## tetragonal SiS2, +1% uniaxial strain along [100], other dimensions held
HSE results
theoretical VBM–CBM gap: 4.24 eV

## Ga3AlBP5 (R3m), -1.5% uniaxial strain along [11-20]
r²SCANh results
theoretical VBM–CBM gap: 1.54 eV

## BaN2 (C2/c), on the lattice of RaN2
HSE results
theoretical VBM–CBM gap: 0.00 eV

## Rh-Sn compound Rh3Sn (I4/mmm), -1% biaxial strain in the (100) plane
r²SCAN+SOC results
theoretical VBM–CBM gap: 0.00 eV

## PNO (P3_2)
DSH results
theoretical VBM–CBM gap: 8.87 eV

## γ′-GaSe (R-3m), at 1 GPa
HSE06+D3 results
theoretical VBM–CBM gap: 1.72 eV
experiment: GaSe (P-6m2) at ambient pressure: band gap = 2.03 eV (300 K, quoted from Bube 1960)

## TiNbSi4 (F222)
r²SCAN results
theoretical VBM–CBM gap: 0.00 eV

## Sc2CaSnO6 (scandium calcium tin oxide) (R3)
r²SCAN results
theoretical VBM–CBM gap: 4.29 eV

## HfIr2Si2 (hafnium iridium silicide) (I4/mmm)
r²SCAN results
theoretical VBM–CBM gap: 0.00 eV

## hexagonal GaS, +2.25% uniaxial strain along [0001]
DD-r²SCANH results
theoretical VBM–CBM gap: 2.95 eV
experiment: unstrained GaS (beta polytype, hexagonal, P63/mmc): band gap = 2.53 eV (300 K, photomodulated reflectance)

## Sc-Zr-Ru-Cu compound ScZrRuCu (F-43m)
sX-LDA results
theoretical VBM–CBM gap: 0.00 eV

## KCdSbCl6 (P312), -1% biaxial strain in the (0001) plane
HSE results
theoretical VBM–CBM gap: 4.33 eV

## Hg3SeTe2 (P-4m2)
r²SCANh results
theoretical VBM–CBM gap: 0.00 eV

## Sc2AgGa3 (Pmm2), at 8 GPa
HSE results
theoretical VBM–CBM gap: 0.00 eV

## MgCd2Zn2S5 (magnesium cadmium zinc sulfide) (Imm2), +1% biaxial strain in the (001) plane
HSE results
theoretical VBM–CBM gap: 2.76 eV

## Sn4Si3C (P3m1), +2.25% biaxial strain in the (0001) plane
HSE results
theoretical VBM–CBM gap: 0.00 eV

## ZnO (P42/mnm)
HSE results
theoretical VBM–CBM gap: 2.35 eV
experiment: ZnO (hexagonal, P63mc): band gap = 3.3 eV

## Ca-Ta-Ir-Al compound CaTaIr2Al (I-4m2)
SOGGA11 results
theoretical VBM–CBM gap: 0.00 eV

## MnTiF6 (manganese titanium fluoride) (R-3)
HSE results
theoretical VBM–CBM gap: 3.98 eV

## MgHgS2 (R-3m), +1% biaxial strain in the (0001) plane, other dimensions held
r²SCAN results
theoretical VBM–CBM gap: 1.97 eV

## ZnSiN2 (R3m), at 9 GPa
CAM-B3LYP results
theoretical VBM–CBM gap: 5.55 eV

## MgCdZn2S4 (magnesium cadmium zinc sulfide) (I-42m), on the lattice of MgCdZn2Se4
DD-RSH-CAM results
theoretical VBM–CBM gap: 3.25 eV

## BaSrGa4O8 (barium strontium gallium oxide) (P-31m)
GW (G₀W₀@r²SCAN) results
theoretical VBM–CBM gap: 5.10 eV

## CsB3S5 (P1)
HISS+SOC results
theoretical VBM–CBM gap: 3.97 eV

## Na2Ga2S2TeSe (Pm)
PBEsol+D3(BJ) results
theoretical VBM–CBM gap: 0.42 eV

## ZrNbRuC (zirconium niobium ruthenium carbide) (P-6m2)
HSE results
theoretical VBM–CBM gap: 0.00 eV

## Hf5TiS6 (hafnium titanium sulfide) (P-62m)
DFT-LDA results
theoretical VBM–CBM gap: 0.00 eV

## In6BAs7 (R3m)
r²SCAN results
theoretical VBM–CBM gap: 0.00 eV

## V-Ni-Ga compound VNiGa2 (P4/mmm)
r²SCAN-L results
theoretical VBM–CBM gap: 0.00 eV

## RbMg2BO3Br2 (R32)
PBEsol0 results
theoretical VBM–CBM gap: 6.35 eV

## Sr4Zn2SbAsBi2 (Cm)
HSE results
theoretical VBM–CBM gap: 0.59 eV

## MgCdZnO3 (magnesium cadmium zinc oxide) (P3m1), +1.5% uniaxial strain along [1-100]
DD-r²SCANH results
theoretical VBM–CBM gap: 2.28 eV